Computed values

Os2Ru2GeSn3 in P1 | MACE-MPA-0 (machine-learned potential) | E_f 0.08 eV atom⁻¹
tetragonal CaHf2O12Sn2Sr3 in P-4 | PBEsol (remark: doubtful: the cell and its end members may not have kept one structure) | alloy formation enthalpy from the I4/m parent compounds Sr2HfSnO6 and Ca2HfSnO6 3.182 meV/atom
trigonal C2PbSi in P3m1, neutral lithium interstitial, 36-site supercell | PBE+D3 (remark: doubtful) | net spin magnetic moment per cell 0.000 Bohr magnetons | max. atomic spin moment m_s 0.000 Bohr magnetons
orthorhombic NiSi (nickel monosilicide) in Pmmn, (010)-oriented surface, 11.4 Å thick film | PBE | near-Fermi-level density of states (DOS, window half-width ≈ 0.2 eV) 0.365 states/eV per atom
rhombohedral Zn3TeO6 (trizinc tellurate) in R3, neutral zinc vacancy (site 3 of 3), 40-site supercell | HSE06+D3(BJ) | computed widest band gap in the vicinity of the Fermi level 2.636 eV | computed occupied-unoccupied gap 0.096 eV | net spin magnetic moment per cell 2 Bohr magnetons | max. atomic spin moment m_s 0.195 Bohr magnetons
K4Ta2Sb2O11N in P4mm, middle pair | B3LYP | computed occupied-unoccupied gap 1.948 eV | net spin magnetic moment per cell 2 Bohr magnetons | max. atomic spin moment m_s 1.323 Bohr magnetons
SiO2 (silicon(IV) oxide), (110)-cut slab, ≈11 Å thick, O → Se substitution at the outermost O sites | PBEsol | valence band maximum below the vacuum level 6.48 eV
cubic Laves phase Al2Sc, zirconium-on-scandium substitution, 1 of 8 replaced | r2SCAN | near-Fermi-level density of states (DOS, window half-width ≈ 0.4 eV) 0.469 states/eV per atom
rhombohedral Al3Ba3GeSi2 in R32 | revPBE+D3(BJ) (remark: doubtful: it includes the strain energy of another functional's geometry) | E_f -0.38 eV atom⁻¹
monoclinic CoIr2(001) surface in C2/c, 10.8 Å thick film | PBEsol | work function Φ 5.46 eV
MnZnCl4 in C2/m, sheet, 2 layers | B3LYP | valence band maximum below the vacuum level 7.91 eV
rhombohedral CdHfO3 (cadmium hafnate) in R3c, (11-20)-oriented surface, 8.3 Å thick film | PBEsol | surface energy γ 1.29 J/m^2
tetragonal Bi2O2Se (bismuth oxyselenide) in I4/mmm, (101)-oriented surface, 3.7 Å thick film | LDA (remark: doubtful: it includes the strain energy of another functional's geometry) | surface energy γ 0.50 J/m^2
AuIn2 in P4/nmm, neutral In vacancy (next to 1 Au and 12 In), 24-atom cell | LDA (remark: doubtful) | near-Fermi-level density of states (DOS, window half-width ≈ 0.4 eV) 0.391 states/eV per atom
defect chalcopyrite zinc gallium telluride, neutral gallium vacancy (site 1 of 2), 35-site supercell | PBE | mean radial displacement of the defect's first coordination shell (positive outward) -0.196 Å | maximum host-atom displacement Δr_max 0.216 Å
Ga3In3S2Se4, nanosheet | PBEsol (remark: doubtful) | valence band maximum below the vacuum level 6.03 eV
orthorhombic Al2As3Ga2Sb in Pmm2, selenium-on-antimony substitution, 1 of 4 replaced | PET-OMat-S (machine-learned potential) | substitution energy E_sub -0.87 eV
monoclinic AgAl3 in C2/m, neutral aluminum vacancy (next to 3 Ag and 9 Al), 36-site supercell | PBE | near-Fermi-level density of states (DOS, window half-width ≈ 0.4 eV) 0.380 states/eV per atom
α-trilithium nitride(10-10) surface, 9.4 Å thick film | PBEsol | mean nearest-neighbour (NN) spacing 2.005 Å | vertical distance between the film's topmost and bottommost nuclei 8.362 Å | shortest interatomic distance 1.925 Å
trigonal AlGa2In3N6 in P31m | PBE (remark: doubtful: it includes the strain energy of another functional's geometry) | alloy formation enthalpy from the P3m1 parent compounds InGaN2 and InAlN2 -1.020 meV/atom
beta-RuP4 in P-1, (001) surface, 18.6 Å film | HSE06@PBE | computed smallest direct gap 1.176 eV; vs measured: bulk RuP4 (h, triclinic, P-1): band gap 0.64 eV (powder, 400 to 550 K, thermal gap, twice the resistivity activation energy, resistivity vs temperature)
trigonal S4SnTa in P-3m1, neutral hydrogen interstitial, 24-site supercell | LDA | near-Fermi-level density of states (DOS, window half-width ≈ 0.4 eV) 0.255 states/eV per atom
monoclinic Ni7Pt in C2/m, palladium-on-nickel substitution (site 4 of 4), 14.3% Pd doping | PBEsol | near-Fermi-level density of states (DOS, window half-width ≈ 0.4 eV) 1.479 states/eV per atom | spin polarization near the Fermi level -58.62 % | net spin magnetic moment per cell 4.722 Bohr magnetons | max. atomic spin moment m_s 0.784 Bohr magnetons
NbSe2 in P63/mmc, sheet, 2 layers | vdW-DF-C09 | work function Φ 5.75 eV; vs measured: NbSe2 (P63/mmc): work function 5.9 eV
cubic chromium(III) nitride, molybdenum-on-chromium substitution, 1 of 16 replaced | PBEsol (remark: not the ground state) | near-Fermi-level density of states (DOS, window half-width ≈ 0.4 eV) 0.844 states/eV per atom | spin polarization near the Fermi level 41.47 % | net spin magnetic moment per cell 28.48 Bohr magnetons | max. atomic spin moment m_s 1.871 Bohr magnetons
OsRhAl2 in Fm-3m, (110) surface, 8.4 Å film | r²SCAN+SOC | work function Φ 4.86 eV
AlNZr2 MAX phase, boron-on-nitrogen substitution, 1 of 8 replaced | PBE | cell parameter a 3.273 Å | lattice parameter c 14.45 Å | avg. dopant–NN distance (6 neighbors) 2.319 Å | atomic volume change ΔΩ/Ω_0 1.411 %
monoclinic Ge2Pt3Zn3 in Pm, magnesium-on-zinc substitution (next to 5 Pt and 1 Zn), 1 of 12 replaced | PBEsol | near-Fermi-level density of states (DOS, window half-width ≈ 0.4 eV) 0.320 states/eV per atom
monoclinic Al2GeO7Si in Cm | MACE-MPA-0 (machine-learned potential) | V/N 10.8 Å³ per atom
rock salt calcium monotelluride in Fm-3m | revPBE+D3(BJ) | computed widest band gap in the vicinity of the Fermi level 1.727 eV | computed occupied-unoccupied gap 1.727 eV; vs measured: optical gap 4.1 eV
NiAs-type MgTe in P63/mmc, (10-10) surface, 10.9 Å film | LDA | electron affinity (EA) 4.96 eV
Li2FeNi3O8 in R-3m | PBEsol (remark: doubtful) | V/N 9.1 Å³ per atom